Crystal, Space group, Case, Theory, Remark, Result, expt.
La₂Er₂In₂O, I4/mmm, -, HSE, -, magnetic moment 0.86 μ_B/atom, -
sulfur, P3₂21, "under uniaxial strain of +1.5% in the [0001] direction, other dimensions fixed", r2SCAN+D3(BJ), -, calculated bandgap 2.07 eV, "unstrained S (native sulfur, Fddd): band gap = 2.6 eV (approximate)"
Ti₂CoAl, I4/mmm, -, DFT-LDA, -, D(E) averaged from about 0.2 eV below to about 0.2 eV above EF 0.960 states/eV per atom; spin polarization near the Fermi level 8.63 %; highest spin magnetic moment among all atomic sites 0.389 μB, -
NdCuSi, P4/nmm, -, GGA-PBEsol, -, lattice parameter a 4.093 Å; lattice parameter c 6.649 Å; calculated density 7.032 g/cm³; mean nearest-neighbor separation 2.630 Å, -
YSeH, P-6m2, -, SCAN, -, strong-absorption onset (α = 10 μm⁻¹) 3.342 eV; R at 589 nm 26.13 %; refractive index at 589 nm 3.091; imaginary refractive index (589 nm) 0.001; refractive index at 193 nm 1.906; imaginary refractive index (193 nm) 2.338, -
CrAl, Cmcm, -, GGA-PBEsol, -, "calculated density 5.069 g/cm³; mean nearest-neighbor separation 2.448 Å; lattice parameter a 2.549 Å; b 9.728 Å; lattice parameter c 4.173 Å; ⟨dNN⟩ (Al site, 2-fold coordination) 2.484 Å", -
Ca2TeF2, P-3m1, -, HSE, -, E_f -3.06 eV atom⁻¹, -
silica, P6₃22, -, rigid-ion Morse (force field), doubtful, atomic volume 17.0 Å³/atom, SiO2 (P3221): volume = 12.56 Å³/atom (diffraction)
Mg2La2Sb2C, I4/mmm, -, r²SCAN, -, incompressibility 58 GPa, -
V₆MnCo, Amm2, -, HSE, doubtful: it includes the strain energy of another functional's geometry, E_f 0.14 eV atom⁻¹, -
Ga5Al2P3Sb4, R3m, -, r²SCAN, -, atomic volume 25.1 Å³/atom, -
Sr₄Zr₃O₁₀, I4/mmm, uniaxially strained by +1% along [110], PET-MAD-S 1.6 (machine-learned potential), -, atomic volume 14.8 Å³/atom, -
rutile WO2, P42/mnm, -, SCAN, -, atomic volume 11.0 Å³/atom, WO2 (P21/c): volume = 11.09 Å³/atom (diffraction)
Ti3Ru, Immm, -, PET-OMat-S (machine-learned potential), -, E_f -0.40 eV atom⁻¹, -
CrFe₅Tl₂, I4/mmm, -, DFT-LDA, doubtful: it includes the strain energy of another functional's geometry, E_f 0.42 eV atom⁻¹, -
AgZnGa₂, Cmcm, -, r²SCAN, -, atomic volume 17.7 Å³/atom, -
Bi₂SbAsS₆Se₂, P1, cell parameters taken from In₂SbAsS₆Se₂, HSE, -, effective mass of electrons 1.16 mₑ, -
CrPd₉Au₂, I4/mmm, -, TM, -, D(E) averaged from about 0.4 eV below to about 0.4 eV above EF 1.246 states/eV per atom; spin polarization near the Fermi level 20.35 %; highest spin magnetic moment among all atomic sites 3.091 μB, -
UCr₄C₄, I4/m, -, r²SCAN, -, second-order elastic constant C33 359.2 GPa; second-order elastic constant C44 138.4 GPa; Poisson's ratio from the Hill-averaged bulk and shear moduli 0.281; polycrystalline longitudinal elastic wave velocity vl 6.774 km s⁻¹; transverse wave speed cT in a polycrystalline solid 3.737 km s⁻¹; Debye temperature (elastic) 567.0 K, -
CuYS₂, P-4m2, -, vdW-DF2, -, E_f -1.51 eV atom⁻¹, -
Mg₂Pt₂Ga₃, C2/m, -, vdW-DF-C09, -, D(E) averaged from about 0.2 eV below to about 0.2 eV above EF 0.256 states/eV per atom, -
tungsten digermanide, I4/mmm, ε_biax = +2.4% in the (110) plane, PBEsol+D3(BJ)+SOC, -, D(E) averaged from about 0.2 eV below to about 0.2 eV above EF 0.328 states/eV per atom; ⟨vF⟩ 4.427 10⁵ m/s, -
Sn₂Si₅C, P3m1, -, r²SCAN, -, E_f 0.50 eV atom⁻¹, -
AgMn₂GaTe₄, I-42m, -, MACE-MPA-0 (machine-learned potential), not the ground state; without LO-TO splitting, highest-frequency Γ mode without LO–TO splitting 179 1/cm, -